Compound & Symmetry & Case & Functional & Remark & Result & experimental value \\
\hline
rhombohedral LuInSe$_{2}$ & #166 & - & GGA-PBEsol & - & Θ$_{D}$ (elastic) 215.2 K & - \\
hexagonal perovskite barium nickel trioxide & - & (10-10) in-plane biaxial strain of -1.5% & MACE-MPA-0 (machine-learned potential) & - & average volume per atom 13.4 Å^3/atom & unstrained BaNiO3 (P63/mmc): volume = 13.20 Å³/atom (diffraction) \\
tetragonal Ca$_{2}$SeH$_{2}$ & #139 & - & HSE06+BSE & - & 589 nm refractive index with excitonic contributions included 2.591 & - \\
MoPt2Ag & P4/mmm & - & GGA-PBEsol & - & bulk modulus B 224 GPa & - \\
orthorhombic Zr$_{3}$NbTi$_{4}$Ge$_{4}$ & #38 & - & GGA-PBEsol & - & calculated bandgap 0.00 eV & - \\
β-CoGa & - & - & r2SCAN+rVV10 & - & density of states within about 0.2 eV of the Fermi energy 0.609 states/eV per atom; mean Fermi velocity ⟨v$_{F}$⟩ 2.533 10⁵ m/s & - \\
monoclinic Zn$_{2}$MoO$_{5}$ & #5 & P = 6 GPa & HSE & - & calculated smallest direct gap 3.557 eV & - \\
trigonal B$_{3}$PAsSb & #156 & (0001) in-plane biaxial strain of -1.5% & GGA-PBEsol & - & average volume per atom 13.9 Å^3/atom & - \\
V3TaRu2 & P4/mmm & - & DFT-LDA & - & density of states within about 0.2 eV of the Fermi energy 1.133 states/eV per atom & - \\
B7NP6 & R3 & - & GGA-PBEsol & - & bulk modulus B 186 GPa & - \\
orthorhombic Cs$_{2}$HgIBr$_{3}$ & #71 & - & PET-MAD-S 1.6 (machine-learned potential) & without LO-TO splitting & highest-frequency Γ mode without LO–TO splitting 129 cm-1 & - \\
trigonal MgZn$_{5}$O$_{6}$ & #157 & - & GGA-PBEsol & - & calculated smallest direct gap 1.111 eV & - \\
tetragonal CaTiV$_{2}$O$_{8}$ & #119 & - & PET-MAD-S 1.6 (machine-learned potential) & - & G$_{H}$ 48.24 GPa; aggregate Young's modulus Y (VRH) 129.8 GPa; elastic stiffness coefficient c$_{11}$ 243.3 GPa; elastic stiffness coefficient c$_{12}$ 61.24 GPa; elastic stiffness coefficient c$_{13}$ 85.77 GPa; elastic stiffness coefficient c$_{33}$ 334.2 GPa & - \\
Zn2GeSiN4 & Pm & - & r²SCAN & - & mass density 5.404 g/cm³; mean nearest-neighbour (NN) spacing 1.803 angstrom; lattice constant a 5.056 angstrom; cell length b 3.092 angstrom; lattice constant c 5.652 angstrom; β (conventional cell) 90.53 degrees & - \\
orthorhombic In$_{2}$TlAl$_{2}$Sb$_{5}$ & #44 & P = 6 GPa & r²SCAN & - & average volume per atom 29.9 Å^3/atom & - \\
monoclinic CuAu$_{3}$Sb$_{8}$ & #12 & - & r²SCAN & - & mass density 8.794 g/cm³; mean nearest-neighbour (NN) spacing 2.710 angstrom; lattice constant a 10.85 angstrom; cell length b 8.483 angstrom; lattice constant c 8.588 angstrom; β (conventional cell) 128.9 degrees & - \\
hexagonal CuCNO & #186 & - & M08-HX & - & calculated bandgap 6.49 eV & - \\
rhombohedral CuF$_{3}$ (copper trifluoride) & #167 & (10-10) in-plane biaxial strain of +1.2% & PET-OMAD-S+D3(BJ) (machine-learned potential) & - & lowest q = 0 optical phonon frequency ν$_{opt}$ (minus sign if imaginary) 111.3 cm-1 & - \\
cubic Ni$_{2}$In & #227 & - & optB88-vdW & - & density of states within about 0.2 eV of the Fermi energy 1.313 states/eV per atom & - \\
monoclinic RbTaSCl$_{4}$ & #5 & - & GGA-PBEsol & - & shortest center-to-vertex distance in the Cl coordination polyhedron 2.359 angstrom; largest Cl–ligand distance in the first coordination shell 2.366 angstrom & - \\
Cu2ZnI4 & I-42m & -1% uniaxial strain along [100] & r2SCAN+D3(BJ)-ATM & - & average volume per atom 30.5 Å^3/atom & - \\
rhombohedral ordered Cd$_{0.75}$Hg$_{0.25}$Se & #160 & - & HSE & - & calculated smallest direct gap 0.874 eV & - \\
tetragonal Ti$_{2}$TaSi$_{2}$ & #127 & - & DFT-LDA & - & density of states within about 0.2 eV of the Fermi energy 0.427 states/eV per atom & - \\
tetragonal Ta$_{2}$NbGa$_{2}$ & #127 & keeping the Ta$_{2}$NbSi$_{2}$ lattice & GGA-PBEsol & - & density of states within about 0.2 eV of the Fermi energy 0.344 states/eV per atom & - \\
cubic Hf$_{3}$VN & #221 & - & GGA-PBEsol & - & average volume per atom 16.5 Å^3/atom & - \\
orthorhombic InGa$_{2}$As$_{3}$ & #44 & - & PET-OMAD-S (machine-learned potential) & without LO-TO splitting & highest-frequency Γ mode without LO–TO splitting 252 cm-1 & - \\
tetragonal Nb$_{2}$MoCo & #123 & +1.2% strain applied along the [001] axis & GGA-PBEsol & - & calculated bandgap 0.00 eV & - \\
monoclinic Ag$_{2}$Al$_{2}$SSe$_{3}$ & #5 & +3.6% strain applied along the [100] axis & PET-OMAD-S (machine-learned potential) & - & E$_{strained}$ − E$_{unstrained}$ 4.021 meV per atom; tension-positive uniaxial stress 1.621 GPa & - \\
hexagonal KLiTe & #187 & - & GGA-PBEsol & - & average volume per atom 30.8 Å^3/atom & KLiTe (P4/nmm): volume = 30.12 Å³/atom (diffraction) \\
AgBiOTe & P4/nmm & +2.25% shear strain between [001] and [110] & MS-B86bl & doubtful: the gap is so narrow that the bands may be crossed or inverted & calculated bandgap 0.12 eV & - \\
rhombohedral CdHgZn$_{2}$S$_{4}$ & #160 & - & r²SCAN & without LO-TO splitting & highest-frequency Γ mode without LO–TO splitting 336 cm-1 & - \\
rhombohedral ordered Ge$_{0.5}$Si$_{0.5}$C & #160 & -0.5% strain applied along the [0001] axis & r²SCAN & - & lattice constant a 3.154 angstrom; lattice constant c 16.09 angstrom; mass density 4.481 g/cm³; mean nearest-neighbour (NN) spacing 1.771 angstrom; shortest center-to-vertex distance in the Ge coordination polyhedron 1.966 angstrom; largest Ge–ligand distance in the first coordination shell 1.966 angstrom & - \\